Calculations on the (11-20) face of InAlPAs (R3m, #160) (4.1 Å slab) with GGA-PBEsol yield a surface energy of 0.56 J/m2.

With RPBE, we obtain for Sc3In2N5 (Immm) (remark: doubtful: it includes the strain energy of another functional's geometry) an E_f of -0.78 eV per atom.

With PET-OMat-S+D3(BJ) (machine-learned potential), we obtain for GaSe (P-6m2) an E_f of -0.56 eV per atom. Experiment gives GaSe (P-6m2) a formation enthalpy of -159 kJ/mol (298 K).

With PET-OMAD-S (machine-learned potential), we obtain for the (010) face of Ga3Al2AsSb4 (Cm, #8) (6.4 Å slab) a surface energy of 0.57 J/m2.

With rev-vdW-DF2, we obtain for the neutral Sb self-interstitial in SbOBr3 (C2/m, #12) (30-atom supercell) (remark: doubtful: the average over energy may be far from the value at the Fermi level itself, and can even change the other way) a DOS near E_F (about ±0.4 eV) of 0.313 states/eV per atom.

Calculations on the (101) surface of SrNi2Ge2 (I4/mmm) (7.7 Å film) with optB88-vdW yield a work function Φ of 4.38 eV.

With GGA-PBEsol, we obtain for Ga replacing Si (site 3 of 4) in ordered TiSi0.875Ge0.125 (C2/m, #12) (1/14 substitution) an energy of substitution of 0.26 eV.

With GGA-PBE, we obtain for the (11-20) face of δ′-niobium mononitride (6.0 Å slab) a work function Φ of 3.83 eV. Experimentally, NbN (phase not stated) has a work function of 3.92 eV.

Calculations on In2GaTe2S2 (Pm, #6) with GGA-PBE yield a volume of 30.5 Å^3/atom.

With WC, we obtain for Na8TiSn3O12 (C2, #5) (remark: doubtful: it includes the strain energy of another functional's geometry) an energy relative to the composition-weighted average of Na2TiO3 and Na2SnO3 in their C2/c forms of 14.92 meV atom⁻¹.

With vdW-DF-cx, we obtain for a sheet of α-platinum(IV) oxide (P63mc, #186) (number of layers: 1) an IP of 7.11 eV.

With GGA-PBEsol, we obtain for LiPF6 (R-3) a computed largest eigenvalue gap in the neighborhood of the Fermi level of 7.833 eV and a computed energy of the lowest unoccupied state relative to the highest occupied state of 7.833 eV.

Calculations on the (010) face of W3Ge2Si4 (C2/m, #12) (4.6 Å slab) with GGA-PBE yield a work function Φ of 4.55 eV.

Calculations on the (11-20) face of MgIn2HfO6 (P-3m1, #164) (7.0 Å slab) with GGA-PBEsol yield a CBM depth below vacuum of 4.04 eV.

With r²SCAN, we obtain for Co replacing Pt in PtHg2 (P4/mmm, #123) (1/8 substitution) an energy of substitution of 1.11 eV.

With GFN1-xTB (tight binding), we obtain for SnSi4C3Ge2 (P3m1, #156) a DOS near E_F (about ±0.4 eV) of 0.112 states/eV per atom.

Calculations on the (001) surface of Na4OBr2 (I4/mmm) (7.3 Å film) with HSE06@PBE yield a computed energy gap of 3.77 eV.

With LDA, we obtain for the (11-20) face of Cd2Zn3S4Se (R3m, #160) (5.9 Å slab) (remark: doubtful: it includes the strain energy of another functional's geometry) a surface energy of 0.56 J/m2.

Calculations on Ag3AuCd4Sb4 (P-43m, #215) with PET-OMAD-S (machine-learned potential) yield a G_VRH of 8.87 GPa, a Hill-averaged Young's modulus of 25.53 GPa, a highest phonon frequency at q = 0 for the cell used in the calculation of 150.3 1/cm, a Voigt-Reuss-Hill Poisson ratio ν_VRH of 0.439, a longitudinal wave speed c_L in a polycrystal of 3.072 km s⁻¹ and a polycrystalline transverse sound velocity of 1.015 km s⁻¹.

With rev-vdW-DF2, we obtain for 1T-CrTe2 (P-3m1) a net spin moment of 0.80 μB/atom. Measurements on it find a saturation moment per atom of 0.5667 μB.

With GGA-PBE, we obtain for the (11-20) face of CoAg (P-6m2, #187) (4.1 Å slab) a net spin moment of 0.89 μB/atom.

With RPBE, we obtain for mercuric telluride (HgTe) (F-43m, #216) (remark: doubtful: the k-mesh, or the interpolation on it, may be too coarse) a G_VRH of 10.61 GPa, a Hill-averaged Young's modulus of 28.42 GPa, a C11 of 36.91 GPa, a C12 of 25.67 GPa, a C44 of 16.22 GPa and a Voigt-Reuss-Hill Poisson ratio ν_VRH of 0.339. In experiments on it, the shear modulus is 14.6 GPa (290 K, Hill average from single-crystal stiffnesses), the Young's modulus is 39.4 GPa (290 K, Hill average from single-crystal stiffnesses), the C11 is 59.7 GPa, the C12 is 36.6 GPa (zinc blende, 300 K), the C44 is 21.1 GPa (single crystal) and the Poisson's ratio is 0.35 (290 K, Hill average from single-crystal stiffnesses).

With PET-OMat-S (machine-learned potential), we obtain for Hf3P2S3 (P-62m) a volume of 19.6 Å^3/atom.

With GGA-PBEsol, we obtain for the (010) face of tin(II) sulfide (SnS) (Pnma, #62) (6.0 Å slab) a mean nearest-neighbour distance of 2.493 Å, a film thickness t from the outermost nuclear positions of 3.688 Å and a smallest interatomic separation of 2.421 Å.